| Compound | Space group | Case | Method | Remark | Result | measured |
|---|---|---|---|---|---|---|
| HfZrCN | P4/mmm, tetragonal | P = 4.5 GPa | PBEsol | - | frequency of the lowest Γ-point optical mode (negative values denote imaginary frequencies) 191.1 cm⁻¹ | - |
| La2LuScO6 | P-6m2 | - | PBEsol | - | elastic modulus C$_{13}$ 99.46 GPa; elastic modulus C$_{33}$ 204.2 GPa; elastic modulus C$_{44}$ 71.57 GPa; polycrystalline Poisson's ratio ν (Hill average) 0.314; v$_{L}$ (polycrystal) 5.909 km/s; shear sound speed (polycrystalline) 3.076 km/s | - |
| InGa2AlO6 | R3 | - | SevenNet-0 (machine-learned potential) | without LO-TO splitting | highest phonon wavenumber at q = 0 (without LO–TO splitting) 645 cm⁻¹ | - |
| CoNiPBr | P3m1, trigonal | - | LDA | - | magnetic moment 0.49 μB/atom | - |
| TiPS3 | R-3 | -1% biaxial strain in the (0001) plane | PBE+D3(BJ) | - | DOS near E$_{F}$ (about ±0.2 eV) 0.465 states/eV per atom; near-E$_{F}$ spin polarization 6.52 %; largest local magnetic moment (spin contribution) 0.497 μ_B; E(ε) − E(0) 1.832 meV/atom; avg. in-plane stress (+ = tension) -1.528 GPa | - |
| CdHgS$_{2}$ | R3m, rhombohedral | ε$_{biax}$ = -2.4% in the (0001) plane | Stillinger-Weber (force field) | - | E(ε) − E(0) 11.70 meV/atom; avg. in-plane stress (+ = tension) -3.225 GPa | - |
| K$_{4}$ZnP$_{2}$ | R$\bar{3}$m, rhombohedral | ε$_{biax}$ = +4.5% in the (0001) plane | PBEsol | without LO-TO splitting | highest phonon wavenumber at q = 0 (without LO–TO splitting) 413 cm⁻¹ | unstrained K4ZnP2 (R-3m): highest zone-centre phonon = 415 cm⁻¹ (powder, far-infrared absorption) |
| scandia (Sc$_{2}$O$_{3}$) | R$\bar{3}$c, rhombohedral | - | PBE | - | theoretical E$_{gap}$ 4.26 eV | Sc2O3 (Ia-3): band gap = 5.9 eV (single crystal) |
| Ge$_{2}$SeTe | Cm, monoclinic | ε$_{biax}$ = +2% in the (010) plane | PBEsol | - | V/N 24.7 Å³ per atom | - |
| zinc-blende SiSn | - | [111] axis strained by +2%, remaining dimensions unchanged | PBE | - | E(ε) − E(0) 3.948 meV/atom; uniaxial stress (+ tensile, − compressive) 2.240 GPa | - |
| barium sulfide (BaS) | Fm$\bar{3}$m, cubic | at the lattice parameters of PbS | MACE-MPA-0 (machine-learned potential) | without LO-TO splitting | highest phonon wavenumber at q = 0 (without LO–TO splitting) 202 cm⁻¹ | unstrained BaS (NaCl type, Fm-3m): zone-centre TO phonon = 158 cm⁻¹ |
| Sb$_{3}$In$_{2}$GaSe$_{6}$Te$_{3}$ | - | 2D sheet | PBEsol | doubtful | CBM depth below vacuum 4.20 eV | - |
| SiGe | P$\bar{6}$m2, hexagonal | ε$_{biax}$ = +0.8% in the (0001) plane | GFN1-xTB (tight binding) | - | V/N 23.4 Å³ per atom | - |
| cubic perovskite CsCdF3 | Pm-3m | -1% uniaxial strain along [110] | PBEsol | - | E(ε) − E(0) 0.437 meV/atom; uniaxial stress (+ tensile, − compressive) -0.635 GPa | - |
| NbW$_{3}$S$_{4}$Se$_{4}$ | Pm, monoclinic | uniaxial strain ε = -0.75% along [010] | r²SCAN+D3(BJ) | - | maximum distance from Nb to its first-shell neighbors 2.587 Å; average Poisson strain 0.135 % | - |
| ZnSiS$_{3}$ | R3c, rhombohedral | [0001] axis strained by +2%, remaining dimensions unchanged | PET-OMat-S (machine-learned potential) | - | E(ε) − E(0) 2.619 meV/atom; uniaxial stress (+ tensile, − compressive) 2.286 GPa | - |
| HfTiSi$_{2}$ | Pmn2$_{1}$, orthorhombic | uniaxial strain ε = -1% along [100] | PBEsol | - | DOS near E$_{F}$ (about ±0.2 eV) 0.278 states/eV per atom; E(ε) − E(0) 1.142 meV/atom; uniaxial stress (+ tensile, − compressive) -2.100 GPa | - |
| CoNiCu | P3m1, trigonal | uniaxial strain ε = -1.6% along [11$\bar{2}$0] | PBE | - | V/N 11.2 Å³ per atom | - |
| TiTaRuAl | P4mm, tetragonal | - | LDA | - | DOS near E$_{F}$ (about ±0.2 eV) 1.093 states/eV per atom; avg. Fermi velocity v$_{F}$ 2.573 10⁵ m/s | - |
| GeHf5N8 | Pm | - | LAK | doubtful | directionally averaged hole effective mass (harmonic mean) 1.784 m_0 | - |
| cubic BTO | Pm$\bar{3}$m, cubic | - | GW (G0W0@PBE) | - | theoretical lowest direct bandgap 3.079 eV | band gap = 3.41 eV (thermal gap from high-temperature equilibrium conductivity (above 600 C), conductivity minimum vs PO2) |
| rock-salt gallium nitride | - | - | GFN1-xTB (tight binding) | - | V/N 11.0 Å³ per atom | GaN (P63mc): volume = 11.52 Å³/atom (diffraction) |
| CdHgSeTe | R3m, rhombohedral | +3% biaxial strain parallel to (0001), zero out-of-plane strain | Stillinger-Weber (force field) | - | frequency of the lowest Γ-point optical mode (negative values denote imaginary frequencies) 51.56 cm⁻¹ | - |
| Fe$_{2}$CoPd | P4/mmm, tetragonal | - | LDA | - | magnetic moment 1.84 μB/atom | - |